PBEsol predicts that WSiN2 (space group P3m1, trigonal) has an elastic constant C33 of 544.9 GPa, an elastic constant C44 of 154.1 GPa, a Poisson's ratio (Hill average) of 0.317, a longitudinal speed of sound in a polycrystal of 6.934 km/s, a transverse speed of sound in a polycrystal of 3.587 km/s and an elastic Debye temperature of 549.1 K.
PBEsol gives RuAl (space group R-3m, rhombohedral) an elastic constant C33 of 403.6 GPa, an elastic constant C44 of 103.2 GPa, a Poisson's ratio (Hill average) of 0.280, a longitudinal speed of sound in a polycrystal of 6.793 km/s, a transverse speed of sound in a polycrystal of 3.757 km/s and an elastic Debye temperature of 527.7 K. Experimentally, RuAl (Pm-3m) has a Poisson's ratio of 0.28 (polycrystal, experimental column of Table 8).
PBEsol predicts that KYS2 (space group R-3m, rhombohedral) has an elastic constant C33 of 77.18 GPa, an elastic constant C44 of 28.78 GPa, a Poisson's ratio (Hill average) of 0.236, a longitudinal speed of sound in a polycrystal of 5.230 km/s, a transverse speed of sound in a polycrystal of 3.074 km/s and an elastic Debye temperature of 346.6 K.
PBEsol gives Ta3VC2 (space group P3m1, trigonal) an elastic constant C33 of 491.1 GPa, an elastic constant C44 of 115.0 GPa, a Drude plasma energy (mean over directions) of 2.645 eV, a Drude plasma energy (in the basal plane) of 2.625 eV, a resistivity times mean free path, ρλ (mean over directions) of 30.14 10⁻¹⁶ Ω m² and a resistivity times mean free path, ρλ (in the basal plane) of 28.91 10⁻¹⁶ Ω m².
PBEsol gives AlBPSb (space group P3m1, trigonal) (+1.6% uniaxial deformation along [0001]) an elastic constant C33 of 208.8 GPa, an elastic constant C44 of 41.75 GPa, an energy relative to the unstrained cell of 3.216 meV/atom, a uniaxial stress, positive in tension of 3.327 GPa, a Poisson's ratio (Hill average) of 0.221 and a longitudinal speed of sound in a polycrystal of 6.350 km/s.
r2SCAN predicts that Ti2InB (space group P63/mmc, hexagonal) has an elastic constant C33 of 215.1 GPa, an elastic constant C44 of 69.54 GPa, a Poisson's ratio (Hill average) of 0.225, a longitudinal speed of sound in a polycrystal of 6.088 km/s, a transverse speed of sound in a polycrystal of 3.625 km/s and an elastic Debye temperature of 472.1 K.
PBEsol gives Zn2SSe (space group P-4m2, tetragonal) ((001) biaxial strain, ε = +1.5%) an elastic constant C33 of 88.85 GPa, an elastic constant C44 of 43.19 GPa, an energy relative to the unstrained cell of 2.021 meV/atom, a mean in-plane stress, positive in tension of 1.193 GPa, a Poisson's ratio (Hill average) of 0.302 and a longitudinal speed of sound in a polycrystal of 4.793 km/s.
PBEsol predicts that rutile SnO2 (initial structure: rutile) has an elastic constant C33 of 406.3 GPa, an elastic constant C44 of 89.64 GPa and a Poisson's ratio (Hill average) of 0.301. As measured, SnO2 (P42/mnm) has a C33 of 449 GPa (single crystal, ultrasonic pulse superposition), a C44 of 103.1 GPa (cassiterite (rutile structure), 298 K) and a Poisson's ratio of 0.29 (298 K).
PBEsol gives AlPSe4 (space group I-4) an elastic constant C33 of 35.17 GPa, an elastic constant C44 of 23.49 GPa, a Poisson's ratio (Hill average) of 0.234, a longitudinal speed of sound in a polycrystal of 3.132 km/s, a transverse speed of sound in a polycrystal of 1.847 km/s and an elastic Debye temperature of 207.2 K.
PBEsol gives HfVNb2N4 (space group P-6m2, hexagonal) an elastic constant C33 of 642.2 GPa, an elastic constant C44 of 157.4 GPa, a Poisson's ratio (Hill average) of 0.256, a longitudinal speed of sound in a polycrystal of 7.667 km/s, a transverse speed of sound in a polycrystal of 4.391 km/s and an elastic Debye temperature of 670.3 K.
PBEsol gives BaMg2P2 (space group P-3m1, trigonal) an elastic constant C33 of 104.9 GPa, an elastic constant C44 of 46.09 GPa, a Poisson's ratio (Hill average) of 0.210, a longitudinal speed of sound in a polycrystal of 5.659 km/s, a transverse speed of sound in a polycrystal of 3.428 km/s and an elastic Debye temperature of 388.4 K.
PBEsol predicts that HfTiNbN3 (space group I4mm, tetragonal) has an elastic constant C33 of 551.1 GPa, an elastic constant C44 of 116.0 GPa, a Drude plasma energy (mean over directions) of 7.421 eV, a Drude plasma energy (in the basal plane) of 8.807 eV, a Drude plasma energy (along c) of 3.176 eV and a resistivity times mean free path, ρλ (mean over directions) of 7.159 10⁻¹⁶ Ω m².
PBEsol predicts that wurtzite GaN (space group P63mc) has an elastic constant C33 of 383.8 GPa, an elastic constant C44 of 91.03 GPa, a Poisson's ratio (Hill average) of 0.263, a Vickers hardness (empirical estimate) of 16.14 GPa, a longitudinal speed of sound in a polycrystal of 7.374 km/s and a transverse speed of sound in a polycrystal of 4.181 km/s. Measurements on it find a C33 of 398 GPa (wurtzite, single crystal, bulk), a C44 of 105 GPa (single crystal, 300 K), a Poisson's ratio of 0.23 (wurtzite), a microindentation hardness of 10.2 GPa (wurtzite), a longitudinal speed of sound of 7.8 km/s (from the single-crystal elastic constants) and a transverse speed of sound of 4.44 km/s (from the single-crystal elastic constants).
r2SCAN predicts that Nb3TaN4 (space group P-6m2) has an elastic constant C33 of 673.7 GPa, an elastic constant C44 of 215.3 GPa, a Poisson's ratio (Hill average) of 0.235, a longitudinal speed of sound in a polycrystal of 7.919 km/s, a transverse speed of sound in a polycrystal of 4.658 km/s and an elastic Debye temperature of 698.8 K.
PBEsol gives InAl2P2Sb (space group P3m1, trigonal) an elastic constant C33 of 126.8 GPa, an elastic constant C44 of 22.75 GPa, a Poisson's ratio (Hill average) of 0.318, a Vickers hardness (empirical estimate) of 3.906 GPa, a longitudinal speed of sound in a polycrystal of 4.930 km/s and a transverse speed of sound in a polycrystal of 2.548 km/s.
PBEsol predicts that Mo2TaC2N (space group P-3m1, trigonal) has an elastic constant C33 of 486.5 GPa, an elastic constant C44 of 138.3 GPa, a Drude plasma energy (mean over directions) of 6.009 eV, a Drude plasma energy (in the basal plane) of 6.702 eV, a Drude plasma energy (along c) of 4.302 eV and a resistivity times mean free path, ρλ (mean over directions) of 7.774 10⁻¹⁶ Ω m².
PBEsol predicts that CaCN2 (space group R-3m, rhombohedral) has an elastic constant C33 of 211.0 GPa, an elastic constant C44 of 5.95 GPa and a Poisson's ratio (Hill average) of 0.383.
PBEsol gives Nb4CN2 (space group I4/mmm, tetragonal) an elastic constant C33 of 556.1 GPa, an elastic constant C44 of 128.1 GPa, a Poisson's ratio (Hill average) of 0.265, a longitudinal speed of sound in a polycrystal of 7.799 km/s, a transverse speed of sound in a polycrystal of 4.409 km/s and an elastic Debye temperature of 639.2 K.
PBEsol gives hexagonal La2O3 (space group P-3m1) an elastic constant C33 of 133.7 GPa, an elastic constant C44 of 64.56 GPa, a Poisson's ratio (Hill average) of 0.342, a longitudinal speed of sound in a polycrystal of 5.192 km/s, a transverse speed of sound in a polycrystal of 2.547 km/s and an elastic Debye temperature of 337.9 K. When La2O3 (P-3m1) is measured, the Debye temperature is 433 K.
PBEsol gives HfZr2C2N (space group P3m1, trigonal) an elastic constant C33 of 478.4 GPa, an elastic constant C44 of 196.6 GPa, a Drude plasma energy (mean over directions) of 5.215 eV, a Drude plasma energy (in the basal plane) of 5.648 eV, a Drude plasma energy (along c) of 4.217 eV and a resistivity times mean free path, ρλ (mean over directions) of 15.58 10⁻¹⁶ Ω m².
PBEsol predicts that Cd3STe2 (space group I-4m2, tetragonal) has an elastic constant C33 of 56.49 GPa, an elastic constant C44 of 19.68 GPa, a Poisson's ratio (Hill average) of 0.359, a longitudinal speed of sound in a polycrystal of 3.446 km/s, a transverse speed of sound in a polycrystal of 1.618 km/s and an elastic Debye temperature of 172.9 K.
r2SCAN predicts that MoGeSi (space group P4/nmm) has an elastic constant C33 of 428.2 GPa, an elastic constant C44 of 185.9 GPa, a Drude plasma energy (mean over directions) of 2.157 eV, a Drude plasma energy (in the basal plane) of 2.011 eV, a Drude plasma energy (along c) of 2.423 eV and a resistivity times mean free path, ρλ (mean over directions) of 62.91 10⁻¹⁶ Ω m².
PBEsol gives AlBP2 (space group R3m, rhombohedral) an elastic constant C33 of 282.6 GPa, an elastic constant C44 of 61.07 GPa, a Poisson's ratio (Hill average) of 0.227, a Vickers hardness (empirical estimate) of 10.90 GPa, a longitudinal speed of sound in a polycrystal of 8.835 km/s and a transverse speed of sound in a polycrystal of 5.250 km/s.
PBEsol predicts that O3-NaRhO2 ((0001) biaxial strain, ε = +2%) has an elastic constant C33 of 148.4 GPa, an elastic constant C44 of 54.08 GPa, an energy relative to the unstrained cell of 7.865 meV/atom, a mean in-plane stress, positive in tension of 5.998 GPa, a Poisson's ratio (Hill average) of 0.247 and a longitudinal speed of sound in a polycrystal of 5.938 km/s.
PBEsol gives AlB2-type LuB2 (space group P6/mmm, hexagonal) an elastic constant C33 of 361.3 GPa, an elastic constant C44 of 189.6 GPa, a Poisson's ratio (Hill average) of 0.132, a longitudinal speed of sound in a polycrystal of 6.590 km/s, a transverse speed of sound in a polycrystal of 4.293 km/s and an elastic Debye temperature of 631.7 K.
PBEsol gives In2GaP2As (space group I-4m2, tetragonal) an elastic constant C33 of 100.3 GPa, an elastic constant C44 of 44.07 GPa, a Poisson's ratio (Hill average) of 0.282, a Vickers hardness (empirical estimate) of 5.190 GPa, a longitudinal speed of sound in a polycrystal of 4.783 km/s and a transverse speed of sound in a polycrystal of 2.636 km/s.
PBEsol predicts that chalcopyrite CuAlS2 (at the lattice parameters of CuGaS2) has an elastic constant C33 of 118.1 GPa, an elastic constant C44 of 49.80 GPa, a Poisson's ratio (Hill average) of 0.318, a longitudinal speed of sound in a polycrystal of 6.206 km/s, a transverse speed of sound in a polycrystal of 3.209 km/s and an elastic Debye temperature of 406.0 K.
LDA predicts that Hf3TiB8 (space group P6/mmm, hexagonal) has an elastic constant C33 of 489.2 GPa, an elastic constant C44 of 282.6 GPa, a highest zone-centre vibration of the computed cell of 881.6 cm⁻¹, an energy of mixing from TiB2 and HfB2 in the P6/mmm structure of 19.09 meV/atom, a Poisson's ratio (Hill average) of 0.136 and a longitudinal speed of sound in a polycrystal of 7.923 km/s.
r2SCAN gives HfTi2N3 (space group I4/mmm) an elastic constant C33 of 540.3 GPa, an elastic constant C44 of 149.7 GPa, a Drude plasma energy (mean over directions) of 6.662 eV, a Drude plasma energy (in the basal plane) of 7.785 eV, a Drude plasma energy (along c) of 3.458 eV and a resistivity times mean free path, ρλ (mean over directions) of 8.049 10⁻¹⁶ Ω m².
r2SCAN predicts that Nb4Al2CN (space group P-3m1, trigonal) has an elastic constant C33 of 335.0 GPa, an elastic constant C44 of 148.4 GPa, a Poisson's ratio (Hill average) of 0.252, a longitudinal speed of sound in a polycrystal of 7.326 km/s, a transverse speed of sound in a polycrystal of 4.217 km/s and an elastic Debye temperature of 575.2 K.
PBEsol predicts that LuPd2Si2 (space group I4/mmm) has an elastic constant C33 of 245.7 GPa, an elastic constant C44 of 65.60 GPa, a Poisson's ratio (Hill average) of 0.342, a longitudinal speed of sound in a polycrystal of 4.902 km/s, a transverse speed of sound in a polycrystal of 2.403 km/s and an elastic Debye temperature of 317.2 K.
PBEsol gives Ga2AlN3 (space group I-4m2) (+1% biaxial strain in the (001) plane) an elastic constant C33 of 253.3 GPa, an elastic constant C44 of 158.4 GPa, an energy relative to the unstrained cell of 1.503 meV/atom, a mean in-plane stress, positive in tension of 2.484 GPa, a Poisson's ratio (Hill average) of 0.256 and a longitudinal speed of sound in a polycrystal of 8.010 km/s.